Computed values

crystal & space group & system & theory & volume [A^3/atom] & expt. \\
\hline
InGeBiS & P3m1 & - & PET-OMAD-S+D3(BJ) (machine-learned potential) & 26.8 & - \\
Zn$_2$HgPI$_3$ & Pm & - & HSE06 & 34.2 & - \\
Lu2PbCl2 & R-3m & - & optB88-vdW & 27.5 & - \\
Be$_5$Se$_2$Te$_3$ & I-4m2 & 12 GPa & HSE06 & 17.6 & - \\
Ir$_2$NiCuAl$_4$ & Cmmm & - & r2SCAN & 12.9 & - \\
Sc3ZnAl2 & P4/mmm & +3% biaxial strain in the (110) plane & HSEsol & 19.5 & - \\
W$_8$AlGa$_3$ & Immm & - & PET-MAD-S 1.6 (machine-learned potential) & 15.4 & - \\
Al$_3$P$_2$Sb & I-4m2 & +2% equibiaxial strain in (001) & PET-OMat-S (machine-learned potential) & 24.1 & - \\
Mg4Te7O & R3 & - & LDA & 25.4 & - \\
Hf$_4$CN & Cmmm & - & SevenNet-0 (machine-learned potential) & 16.0 & - \\
CaPdGaGe & R3m & - & PBEsol & 20.5 & - \\
LaRu$_2$BGe$_2$ & P4/mmm & - & PET-OMAD-S (machine-learned potential) & 16.1 & - \\
ScInGa2N4 & C2/m & - & r2SCAN & 10.7 & - \\
BiNbO$_4$ (bismuth orthoniobate) & Cmc2$_1$ & -1% equibiaxial strain in (001) & PET-OMAD-S (machine-learned potential) & 13.6 & unstrained BiNbO4 (P-1): volume 13.55 Å³/atom (diffraction) \\
Cd2HgZnTe4 & Amm2 & - & LDA & 32.0 & - \\
Ta$_2$TiN$_3$ & P-62c & - & r2SCAN-L & 11.1 & - \\